First-principles data

TiBrCl (space group No. 129) | WC (remark: doubtful) | mean electron mass 1.09 m_e
WTe$_2$, two-dimensional (2D) nanosheet | HSE06 | electron affinity 3.30 eV
Fe$_2$OF$_3$ (space group No. 63), (001) biaxial strain, ε$_∥$ = +1%, ε$_⊥$ = 0 | LDA+U (remark: not the ground state) | net moment 1.50 μB/atom
CdNiCl4 (space group I-4) | PBEsol | net moment 0.33 μB/atom
cubic CdF$_2$, -3% uniaxial deformation along [110] | PBEsol (remark: without LO-TO splitting) | top optical phonon 311 cm-1; vs measured: unstrained CdF2 (Fm-3m): highest zone-centre phonon 315 cm⁻¹ (300 K, Raman scattering)
PbHgSeTe (space group No. 160) | PBE | lattice constant a 4.423 Å | lattice constant c 21.16 Å | density 8.537 g/cm³ | mean distance to the nearest neighbour 3.002 Å
anti-NiAs-type NbN, initial symmetry P63/mmc | PET-OMAD-S (machine-learned potential) | energy of formation -1.34 eV/atom; vs measured: NbN (phase not stated): formation enthalpy -56.2 kcal/mol (298 K)
HgZrNSb (space group P3m1) | PET-MAD-S 1.6 (machine-learned potential) (remark: doubtful: it relaxed to a cell whose proportions differ from the given one's by over 8%) | energy of formation 0.10 eV/atom
InVC2 (space group R3m) | PET-MAD-S 1.6 (machine-learned potential) | bulk modulus 145 GPa
Nb$_2$S$_5$ (space group No. 25) | PBEsol | density of states within about 0.4 eV of the Fermi level 0.380 states/eV per atom
L12 MnPt$_3$ (space group No. 221), at a pressure of 1.5 GPa | LDA | net moment 1.03 μB/atom; vs measured: MnPt3 (Cu3Au type, Pm-3m) at ambient pressure: saturation moment per atom 1.03 μB (77 K)
HfTi$_4$V$_2$N$_7$ (space group No. 160) | PBEsol | density of states within about 0.4 eV of the Fermi level 0.499 states/eV per atom
Li4SiO4 (space group Cmcm), on the lattice of Li4GeO4 | PBEsol | mean electron mass 0.59 m_e
NaLiC$_2$ (space group No. 44) | PBEsol (remark: doubtful) | lattice constant a 3.980 Å
TaSbO$_5$ (space group No. 6) | PBE | hole mass (harmonic mean over directions) 2.056 m_e | shear modulus (Hill average) 64.65 GPa | Young's modulus (Hill average) 172.9 GPa | Poisson's ratio (Hill average) 0.338 | longitudinal speed of sound in a polycrystal 6.403 km/s
TiN | PET-OMat-S (machine-learned potential) | shear modulus (Hill average) 153.2 GPa | Young's modulus (Hill average) 388.3 GPa | elastic constant C11 531.4 GPa | elastic constant C12 151.8 GPa | elastic constant C44 132.9 GPa | Poisson's ratio (Hill average) 0.268; vs measured: shear modulus 173 GPa (Brillouin scattering), Young's modulus 350 GPa, C11 631 GPa (cubic), C12 165 GPa (cubic), C44 163 GPa (cubic), Poisson's ratio 0.22 (ceramic)
PdGe$_2$ (space group No. 140) | PBE (remark: doubtful: it includes the strain energy of another functional's geometry) | energy of formation -0.16 eV/atom
DyMn$_4$Sb$_{12}$ (space group No. 204) | PBE | lattice constant a 9.318 Å
GeSb$_2$SeTe$_3$, two-dimensional (2D) nanosheet | PBEsol (remark: doubtful) | electron affinity 4.79 eV
ScAlO$_3$ (space group No. 12) | PBEsol | static permittivity 11.9
Fe$_2$PtPd$_3$Ni$_2$ (space group No. 25), +1.6% biaxial strain parallel to (001) | PBEsol | density of states within about 0.2 eV of the Fermi level 0.871 states/eV per atom | spin polarisation near the Fermi level -58.24 % | largest spin moment on one atom 3.147 μB | energy relative to the unstrained cell 4.946 meV/atom | mean in-plane stress, positive in tension 3.755 GPa
TlCl (space group No. 63), (100) biaxial strain, ε$_∥$ = +1%, ε$_⊥$ = 0 | PBEsol (remark: doubtful) | mean electron mass 0.29 m_e; vs measured: unstrained TlCl (CsCl structure, Pm-3m): electron mass 0.56 m_e (polaron mass, R point)
Li$_2$TaNbO$_6$ (space group No. 5), +2% uniaxial deformation along [010] | PBEsol | longest distance from Nb to its first shell of neighbours 2.052 Å | mean transverse strain -0.170 %
Ba$_2$TiSnO$_6$ (space group No. 225) | GW (G0W0 from PBE) | computed smallest direct gap 4.732 eV
gamma′-TaCo$_3$, -1.5% biaxial strain parallel to (110) | CHGNet 0.3.0 (machine-learned potential) | volume 12.0 Å³/atom; vs measured: unstrained TaCo3 (Pm-3m): volume 12.36 Å³/atom (diffraction)
Cs$_3$IBr$_2$ (space group No. 187) | PBE | energy of formation -1.79 eV/atom
GeZnO2 (space group R-3m) | r²SCAN+rVV10 | hole mass (harmonic mean over directions) 0.662 m_e
Cs2YAsSe (space group P-6m2), +1% biaxial strain in the (0001) plane | LDA | lattice constant a 4.721 Å | lattice constant c 10.35 Å | density 4.229 g/cm³ | mean distance to the nearest neighbour 3.090 Å | shortest distance from As to its first shell of neighbours 2.726 Å | longest distance from As to its first shell of neighbours 2.726 Å
Ag$_2$ClF (space group No. 123) | PBEsol | energy of formation -0.62 eV/atom
Sb$_8$Se$_3$Te (space group No. 156), -1.2% biaxial strain parallel to (0001) | r2SCAN (remark: doubtful) | density of states within about 0.4 eV of the Fermi level 0.405 states/eV per atom
SnSSe (space group P63mc), -0.75% biaxial strain in the (0001) plane | PBE+D3(BJ) | strain normal to the (0001) plane 0.549 %
Mn2STe (space group R-3m), -1.2% uniaxial strain along [0001] | PBEsol (remark: doubtful) | density of states within about 0.2 eV of the Fermi level 0.245 states/eV per atom